Compound & Symmetry & System & measured & Method & Remark & Result \\
\hline
SrCa3Rh4Sn4 & I4mm & - & - & MS0 & - & density of states within about 0.4 eV of the Fermi energy 0.606 states/eV per atom \\
Ba3Sb2O8 & R-3m & +2.4% biaxial strain in the (0001) plane & - & DFT (LDA) & - & strain-induced change in total energy 5.578 meV atom⁻¹; mean in-plane stress (negative in compression) 2.362 GPa \\
ordered CdS$_{0.6}$Te$_{0.4}$ & I$\bar{4}$m2 & - & - & Stillinger-Weber (force field) & - & elastic stiffness coefficient c$_{44}$ 33.44 GPa; Poisson's ratio (Voigt–Reuss–Hill average) 0.268; longitudinal sound velocity v$_l$ (polycrystalline) 4.059 km/s; transverse wave speed c$_T$ in a polycrystalline solid 2.284 km/s; elastic-constant Debye temperature T$_D$ 248.6 K \\
AuK$_4$RbP$_2$ & R$\bar{3}$m & - & - & MACE-MPA-0+D3(BJ) (machine-learned potential) & - & lowest Γ-point phonon frequency excluding acoustic modes (imaginary reported as negative) 45.25 1/cm \\
Mg$_4$CdS$_2$Se$_3$ & R3m & - & - & DFT (r2SCAN) & - & lowest Γ-point phonon frequency excluding acoustic modes (imaginary reported as negative) 33.76 1/cm \\
BaNa$_4$P$_2$ & R$\bar{3}$m & - & - & WC & - & hole eff. mass (directional harmonic avg.) 0.695 m_0; Hill shear modulus 19.04 GPa; VRH Young's modulus 47.32 GPa; elastic stiffness coefficient c$_{11}$ 64.23 GPa; elastic stiffness coefficient c$_{12}$ 22.36 GPa \\
AgInSeTe & I212121 & - & - & BEEF-vdW & - & average volume per atom 32.9 A^3/atom \\
AlPdCaGe & R3m & - & - & DFT (PBEsol) & - & elastic stiffness coefficient c$_{13}$ 38.27 GPa; elastic stiffness coefficient c$_{33}$ 76.62 GPa; elastic stiffness coefficient c$_{44}$ 32.11 GPa; directionally averaged bare plasma frequency 4.658 eV; bare in-plane plasma frequency ω$_p$,ab 4.897 eV; Drude plasma energy ħω_p along the c axis 4.138 eV \\
ScCu2GaO4 & P-3m1 & +1.5% biaxial strain in the (0001) plane & - & DFT (PBEsol) & - & calculated lowest direct band-gap energy E$_{dir}$ 1.398 eV \\
GeSnS$_2$Se$_2$ & Cm & - & - & r²SCAN+D3(BJ) & without LO-TO splitting & highest-frequency Γ mode without LO–TO splitting 335 1/cm \\
CoSi & C2/m & - & CoSi (P213): bulk modulus = 207 GPa & DFT (PBEsol) & - & K$_0$ 232 GPa \\
InPS & P21/m & - & - & PET-OMat-S (machine-learned potential) & - & lowest Γ-point phonon frequency excluding acoustic modes (imaginary reported as negative) 33.93 1/cm \\
SnRb$_2$Cl$_6$ & P$\bar{3}$m1 & - & SnRb2Cl6 (Fm-3m): volume = 28.94 Å³/atom (diffraction) & r²SCAN+rVV10 & - & average volume per atom 27.8 A^3/atom \\
chalcopyrite GaCuTe$_2$ & I$\bar{4}$2d & uniaxially strained by +3% along [110], zero transverse strain & - & MACE-MPA-0+D3(BJ) (machine-learned potential) & - & strain-induced change in total energy 6.817 meV atom⁻¹; uniaxial stress σ (positive in tension) 2.614 GPa \\
GeSn5C2 & P3m1 & - & - & DFT (r2SCAN) & without LO-TO splitting & highest-frequency Γ mode without LO–TO splitting 637 1/cm \\
Cr$_3$N & P6$_3$22 & (0001) plane strained biaxially by -3% & - & DFT (PBEsol) & - & lowest Γ-point phonon frequency excluding acoustic modes (imaginary reported as negative) 150.7 1/cm \\
MnCoRhSn & Pmmm & - & - & PBEsol+SOC & - & density of states within about 0.2 eV of the Fermi energy 0.432 states/eV per atom; maximum local spin moment 3.472 Bohr magnetons; maximum on-site orbital magnetic moment (absolute value) 0.050 Bohr magnetons \\
SnTi$_2$CaSrO$_8$ & Cm & - & - & DFT (r2SCAN) & doubtful & electron effective mass m* 2.34 m_0 \\
Tl$_3$TeBr & C2/m & (100) plane strained biaxially by +3% & - & hybrid DFT (HSE06) & - & calculated bandgap energy 0.90 eV \\
CuGeP$_2$ & I$\bar{4}$2d & - & - & PBEsol+SOC & - & calculated bandgap energy 0.00 eV \\
InGa3Al3N7 & R3m & - & - & DFT (PBEsol) & - & elastic stiffness coefficient c$_{13}$ 87.12 GPa; elastic stiffness coefficient c$_{33}$ 393.1 GPa; elastic stiffness coefficient c$_{44}$ 79.32 GPa; Poisson's ratio (Voigt–Reuss–Hill average) 0.276; H$_V$ (empirical estimate) 14.53 GPa; longitudinal sound velocity v$_l$ (polycrystalline) 7.753 km/s \\
Ba2LuPO6 & Fm-3m & +1.6% biaxial strain in the (001) plane & - & DFT (PBEsol) & without LO-TO splitting & highest-frequency Γ mode without LO–TO splitting 735 1/cm \\
AgAl$_3$Sc$_2$Se$_8$ & Imm2 & - & - & DFT (r2SCAN) & - & average volume per atom 23.3 A^3/atom \\
CuPN$_2$ & I$\bar{4}$2d & - & - & r²SCAN+D4 & - & ⟨ε$_∞$⟩ 6.077; isotropically averaged refractive index n(λ → ∞) 2.465; refractive index difference n$_e$ − n$_o$ -0.030 \\
Ir$_2$Rh & I4/mmm & - & - & PBEsol+SOC & - & density of states within about 0.2 eV of the Fermi energy 1.022 states/eV per atom \\
Ta₂CrFe & P4/mmm, no. 123 & - & - & DFT (PBEsol) & - & magnetic moment per atom 0.05 μB/atom \\
CuAuCaGe$_2$ & I$\bar{4}$m2 & - & - & HISS+SOC & - & average volume per atom 18.8 A^3/atom \\
Ni$_4$PdCu$_3$ & R$\bar{3}$m & - & - & MACE-MPA-0 (machine-learned potential) & - & Hill shear modulus 71.86 GPa; VRH Young's modulus 188.1 GPa; elastic stiffness coefficient c$_{11}$ 293.6 GPa; elastic stiffness coefficient c$_{12}$ 120.4 GPa; elastic stiffness coefficient c$_{13}$ 87.87 GPa; elastic stiffness coefficient c$_{33}$ 297.8 GPa \\
SnRaCl$_5$F & Cm & - & - & rev-vdW-DF2 & doubtful: it includes the strain energy of another functional's geometry & E$_{form}$ -1.96 eV/atom \\
L12 TiCo3 & Pm-3m & -1.2% biaxial strain in the (110) plane & - & PET-OMat-S (machine-learned potential) & - & lowest Γ-point phonon frequency excluding acoustic modes (imaginary reported as negative) 189.7 1/cm \\
Sn2ClF5 & I4mm & - & - & hybrid DFT (HSE06) & - & electron effective mass m* 0.50 m_0 \\
SnBi$_2$PbO$_6$ & R3 & - & - & DFT (r2SCAN) & without LO-TO splitting & highest-frequency Γ mode without LO–TO splitting 573 1/cm \\